Simulation summary

Compound & Space group & System & Functional & Remark & Result & experiment \\
\hline
trigonal TlScCdF$_6$ & P312, #149 & constrained to the CsScCdF$_6$ lattice & PET-MAD-S 1.6 (machine-learned potential) & without LO-TO splitting & highest zone-center phonon 471 cm-1 & - \\
La4PSbBi2 & P2/m & - & r2SCAN+D3(BJ) & - & density of states within about 0.4 eV of the Fermi level 0.155 states/eV per atom & - \\
TiMnSb & P4/nmm & - & SevenNet-l3i5 (machine-learned potential) & without LO-TO splitting & highest zone-center phonon 234 cm-1 & - \\
rhombohedral PbGe$_3$Si$_2$N$_8$ & R3m, #160 & - & PBEsol & - & bulk modulus 227 GPa & - \\
CuAu-ordered CuInS2 & P-4m2 & +3% biaxial strain in the (100) plane, other dimensions held & BEEF-vdW & - & calculated band gap 0.00 eV & unstrained CuInS2 (chalcopyrite, I-42d): band gap = 1.5 eV (298 K) \\
cubic Au$_3$Si & Pm$\bar{3}$m, #221 & - & PBEsol & - & density of states within about 0.2 eV of the Fermi level 0.364 states/eV per atom; mean Fermi velocity 7.906 10⁵ m/s; Drude plasma energy (mean over directions) 6.407 eV; resistivity times mean free path, ρλ (mean over directions) 10.55 10⁻¹⁶ Ω m² & - \\
RbCsPtC2 & P3m1 & - & r2SCAN & - & electron effective mass 0.34 m_e & - \\
hexagonal Pt$_2$Te & P6$_3$/mmc, #194 & ε_[1$\bar{1}$00] = +1.5%, uniaxial & CHGNet 0.3.0 (machine-learned potential) & without LO-TO splitting & highest zone-center phonon 163 cm-1 & - \\
tetragonal Ag$_4$IClBr$_2$ & I$\bar{4}$, #82 & - & r2SCAN & without LO-TO splitting & highest zone-center phonon 175 cm-1 & - \\
In7As2Sb5 & R3m & +1.5% uniaxial strain along [11-20], other dimensions held & revPBE0 & - & calculated smallest direct gap 0.355 eV; energy relative to the unstrained cell 2.021 meV/atom; uniaxial stress, positive in tension 1.234 GPa & - \\
RhNi2Al3 & P4/mmm & - & r2SCAN & - & resistivity at 300 K 8.4 μΩ cm & - \\
CaInAlSe4 & I-4 & - & WC & doubtful: it includes the strain energy of another functional's geometry & formation energy -1.00 eV/atom & - \\
SrTaIr2Al intermetallic & I-4m2 & same cell size and shape as SrHfIr2Al & LDA & - & density of states within about 0.2 eV of the Fermi level 0.757 states/eV per atom & - \\
AgAlSnS4 & I-4 & - & HSE06 & - & formation energy -0.69 eV/atom & - \\
cubic ZrO2 & Fm-3m & - & PBEsol & - & mean electronic relative permittivity 5.848; long-wavelength refractive index (mean over directions) 2.418; birefringence (extraordinary less ordinary index) 0.000 & electronic permittivity = 4.8 (cubic), refractive index = 2.17 (cubic); ZrO2 (baddeleyite, P21/c): size of the birefringence = 0.07 (single crystal, at 589 nm) \\
TiMoSi2C4 & P3m1 & at 16 GPa & vdW-DF2 & - & volume 11.4 Å³/atom & - \\
trigonal AlWCN & P3m1, #156 & - & PET-OMat-S (machine-learned potential) & - & formation energy -0.26 eV/atom & - \\
Cd4SSeTe2 & R3m & +1% biaxial strain in the (0001) plane, other dimensions held & PBEsol & - & lowest optical phonon at the zone centre (negative if imaginary) 24.65 cm⁻¹ & - \\
cubic CaPb$_3$ & Pm$\bar{3}$m, #221 & - & r2SCAN-L & - & density of states within about 0.4 eV of the Fermi level 0.453 states/eV per atom & - \\
tetragonal Ag$_2$ZnSiO$_4$ & I$\bar{4}$2m, #121 & - & r2SCAN+D3(BJ)-ATM & - & formation energy -1.58 eV/atom & - \\
rhombohedral NaAgBr$_2$ & R$\bar{3}$m, #166 & - & AFQMC & - & cohesive energy 2.835 eV/atom & - \\
tetragonal ScTiPd$_4$Al$_2$ & P4/mmm, #123 & - & BLYP & - & formation energy -0.85 eV/atom & - \\
cubic BaPt$_4$Cd & F$\bar{4}$3m, #216 & +1% (001) biaxial strain & PET-MAD-S 1.6 (machine-learned potential) & - & energy relative to the unstrained cell 1.951 meV/atom; mean in-plane stress, positive in tension 1.556 GPa & - \\
Ni4Bi3PTe4 & P3m1 & - & rVV10 & - & volume 24.1 Å³/atom & - \\
rhombohedral NaAgF$_6$ & R$\bar{3}$, #148 & ε_[1$\bar{1}$00] = +2%, uniaxial & PBEsol & - & energy relative to the unstrained cell 0.158 meV/atom; uniaxial stress, positive in tension 0.173 GPa & - \\
L12 TaCo$_3$ & Pm$\bar{3}$m, #221 & - & rev-vdW-DF2 & - & volume 11.8 Å³/atom & volume = 12.36 Å³/atom (diffraction) \\
orthorhombic Ga$_3$AlNAs$_3$ & Amm2, #38 & - & r2SCAN & - & lattice constant a 3.823 Å; lattice constant b 7.641 Å; lattice constant c 10.78 Å; density 5.009 g/cm³; mean distance to the nearest neighbour 2.216 Å & - \\
wolframite-type NiMoO4 & P2/c & -1% biaxial strain in the (010) plane & r2SCAN+rVV10 & not the ground state & magnetic moment 0.33 μB/atom & - \\
orthorhombic CdZnSnO$_4$ & Imma, #74 & - & PBEsol & - & formation energy -1.43 eV/atom & - \\
monoclinic Y$_2$TeSeF$_2$ & C2/m, #12 & - & r2SCAN & - & lowest optical phonon at the zone centre (negative if imaginary) 33.93 cm⁻¹; mean electronic relative permittivity 5.765; long-wavelength refractive index (mean over directions) 2.401 & - \\
zincblende AlN & - & ε_[110] = -2%, uniaxial & r2SCAN+rVV10 & - & energy relative to the unstrained cell 4.619 meV/atom; uniaxial stress, positive in tension -7.220 GPa & - \\
hexagonal Hf$_4$AgSnN$_2$ & P$\bar{6}$m2, #187 & - & r2SCAN+rVV10 & - & formation energy -1.07 eV/atom & - \\